{"compound": "chalcopyrite AgInSe2", "space_group": "I-42d", "system": "-0.5% biaxial strain in the (110) plane", "method": "GGA-PBEsol", "energy difference ΔE with respect to the unstrained lattice [meV atom⁻¹]": 0.335, "mean in-plane stress σ∥ (positive = tensile) [GPa]": -0.376}
{"compound": "K2Mg2SbBi", "space_group": "I-4m2", "method": "optPBE-vdW", "remark": "doubtful: it includes the strain energy of another functional's geometry", "E_f [eV atom⁻¹]": -0.59}
{"compound": "CoPb2TeO6", "space_group": "R-3", "system": "uniaxial strain ε = +3.6% along [0001]", "method": "HSE", "lattice parameter along the a axis [Å]": 5.635, "lattice constant c [Å]": 14.23, "mass per unit volume [g/cm3]": 8.870, "mean NN distance [Å]": 2.076, "distance from tellurium to the closest atom in its first coordination shell [Å]": 1.923, "largest Te–ligand distance in the first coordination shell [Å]": 1.923, "expt.": "unstrained CoPb2TeO6 (cubic, Fm-3m): density = 8.994 g/cm³ (single crystal, X-ray density from cell); unstrained CoPb2TeO6 (rhombohedral ordered double perovskite, R-3): a = 5.678 Å (295 K, hexagonal setting, X-ray powder diffraction)"}
{"compound": "WTe3", "space_group": "Cmcm", "system": "+5.4% shear, axes [001] and [100]", "method": "rVV10", "DOS within ~0.2 eV of EF [states/eV per atom]": 0.449, "energy difference ΔE with respect to the unstrained lattice [meV atom⁻¹]": 12.07, "shear stress σs [GPa]": 2.637}
{"compound": "MnAl6", "space_group": "Cmcm", "system": "-0.8% uniaxial strain along [010]", "method": "GGA-PBEsol", "volume per atom [A^3/atom]": 14.9}
{"compound": "Hf2TiCrN4", "space_group": "P2/m", "method": "GGA-PBEsol", "net spin moment [μ_B/atom]": 0.12}
{"compound": "SnV2HfS8", "space_group": "P2/m", "method": "rVV10", "volume per atom [A^3/atom]": 20.6}
{"compound": "zinc-blende Si0.5Ge0.5", "space_group": "F-43m", "system": "uniaxial strain ε = +2% along [001]", "method": "rSCAN", "volume per atom [A^3/atom]": 21.6}
{"compound": "Al2NiIr2MnSc2", "space_group": "P-4m2", "method": "GGA-PBEsol", "wavenumber of the lowest-lying optical phonon at the Brillouin zone centre (negative if imaginary) [1/cm]": 97.41}
{"compound": "Ruddlesden-Popper ZrBa2O4", "system": "uniaxial strain ε = +2% along [001]", "method": "PET-MAD-S 1.6 (machine-learned potential)", "volume per atom [A^3/atom]": 17.1, "expt.": "unstrained ZrBa2O4 (I4/mmm): volume = 17.16 Å³/atom (diffraction)"}
{"compound": "Zr6Ge2N", "space_group": "P-31m", "method": "SevenNet-0 (machine-learned potential)", "volume per atom [A^3/atom]": 20.9}
{"compound": "PbCdTl2S4", "space_group": "I-42m", "method": "r²SCAN", "elastic-constant Debye temperature TD [K]": 153.4}
{"compound": "NpCs2Br6", "space_group": "Fm-3m", "method": "sX-LDA", "net spin moment [μ_B/atom]": 0.33}
{"compound": "CuTa9", "space_group": "Cmmm", "system": "at 3 GPa", "method": "r²SCAN", "DOS within ~0.2 eV of EF [states/eV per atom]": 1.173}
{"compound": "ordered InSb0.6As0.4", "space_group": "C2", "method": "HSE", "volume per atom [A^3/atom]": 32.2}
{"compound": "ZnCa4Se5", "space_group": "R-3m", "method": "GGA-PBEsol", "computed lowest direct bandgap [eV]": 2.012}
{"compound": "TiZrTaSe6", "space_group": "P3m1", "system": "-3% biaxial strain in the (0001) plane", "method": "DFT-LDA", "DOS within ~0.2 eV of EF [states/eV per atom]": 0.405}
{"compound": "V5Se2S2", "space_group": "C2/m", "system": "(001) biaxial strain, ε = +1.2%", "method": "r²SCAN+D3(BJ)", "computed electronic band gap [eV]": 0.00}
{"compound": "Pt5Y2P2", "space_group": "P4/mmm", "method": "PET-OMat-S (machine-learned potential)", "E_f [eV atom⁻¹]": -1.04}
{"compound": "Sn3TiS6Se2", "space_group": "R-3m", "method": "r²SCAN+rVV10", "hole effective mass mh* harmonically averaged over directions [mₑ]": 0.776}
{"compound": "SnZnSSe", "space_group": "P63mc", "method": "DD-RSH-CAM", "onset energy of strong light absorption (abs. coeff. 10/μm) [eV]": 2.453, "reflectivity at 589 nm [%]": 26.53, "real refractive index (589 nm)": 3.107, "extinction coefficient κ (λ = 589 nm)": 0.223, "real refractive index (193 nm)": 2.004, "extinction coefficient κ (λ = 193 nm)": 1.853}
{"compound": "CIn4Cl6O", "space_group": "R3m", "method": "SCAN0", "computed electronic band gap [eV]": 3.69}
{"compound": "BiGa2MnO8", "space_group": "Cmmm", "system": "fixed MnGa2SbO8 cell", "method": "r²SCAN", "net spin moment [μ_B/atom]": 0.17}
{"compound": "Sn2ZnCdTe4", "space_group": "P3m1", "method": "r²SCAN", "computed lowest direct bandgap [eV]": 0.405}